{"formula": "L12 TiPt₃", "sg": "Pm-3m", "case": "at 4 GPa", "xc": "DFT (PBEsol)", "remark": "without LO-TO splitting", "top zone-centre optical mode [1/cm]": 187}
{"formula": "AlB2-type chromium diboride", "sg": "P6/mmm", "xc": "HISS", "remark": "without LO-TO splitting", "top zone-centre optical mode [1/cm]": 944}
{"formula": "trigonal KIrS₂", "sg": "P-3m1", "xc": "DFT-LDA", "remark": "without LO-TO splitting", "top zone-centre optical mode [1/cm]": 357}
{"formula": "monoclinic CaFeS₂O₈", "sg": "C2/m", "xc": "hybrid DFT (HSE06)", "remark": "without LO-TO splitting", "top zone-centre optical mode [1/cm]": 1259}
{"formula": "Ba2Au2SnSbGe4", "sg": "Amm2", "xc": "hybrid DFT (HSE06)", "remark": "without LO-TO splitting", "top zone-centre optical mode [1/cm]": 191}
{"formula": "GaAs", "sg": "P42/mnm", "case": "+3.6% biaxial strain in the (001) plane", "observed": "unstrained GaAs (F-43m): highest zone-centre phonon = 267.5 cm⁻¹ (zone-centre TO phonon)", "xc": "DFT (PBEsol)", "remark": "without LO-TO splitting", "top zone-centre optical mode [1/cm]": 265}
{"formula": "BaFeO3", "sg": "Pm-3m", "case": "-0.75% biaxial strain in the (001) plane", "xc": "hybrid DFT (HSE06)", "remark": "without LO-TO splitting", "top zone-centre optical mode [1/cm]": 459}
{"formula": "rhombohedral ZnAl₄Sb₄S", "sg": "R3m", "case": "+2.25% shear strain between [0001] and [1-100]", "xc": "DFT (PBEsol)", "remark": "without LO-TO splitting", "top zone-centre optical mode [1/cm]": 429}
{"formula": "high-cristobalite aluminum phosphate", "xc": "DFT (r2SCAN)", "remark": "without LO-TO splitting", "top zone-centre optical mode [1/cm]": 1196}
{"formula": "monoclinic Ba₂Bi₂O₂S₃", "sg": "C2/m", "case": "-1.5% biaxial strain in the (100) plane", "xc": "DFT (r2SCAN)", "remark": "without LO-TO splitting", "top zone-centre optical mode [1/cm]": 572}
{"formula": "orthorhombic Sc₂SiGe", "sg": "Amm2", "case": "+1.12% shear strain between [010] and [001]", "xc": "DFT (PBEsol)", "remark": "without LO-TO splitting", "top zone-centre optical mode [1/cm]": 341}
{"formula": "rhombohedral Ga₂Al₃P₃As₂", "sg": "R3m", "xc": "DFT (r2SCAN)", "remark": "without LO-TO splitting", "top zone-centre optical mode [1/cm]": 455}
{"formula": "orthorhombic La₂Pt₂Hg", "sg": "Immm", "case": "on the lattice of La2Pt2Zn", "xc": "SevenNet-0 (machine-learned potential)", "remark": "doubtful: it relaxed to a cell whose proportions differ from the given one's by over 8%; without LO-TO splitting", "top zone-centre optical mode [1/cm]": 148}
{"formula": "Zn4SSe3", "sg": "Pmmm", "xc": "DFT (r2SCAN)", "remark": "without LO-TO splitting", "top zone-centre optical mode [1/cm]": 223}
{"formula": "rhombohedral PbAs₂Te₄", "sg": "R-3m", "xc": "DFT-LDA", "remark": "without LO-TO splitting", "top zone-centre optical mode [1/cm]": 189}
{"formula": "monoclinic BaAs₂Sb", "sg": "C2/m", "xc": "DFT-LDA", "remark": "without LO-TO splitting", "top zone-centre optical mode [1/cm]": 232}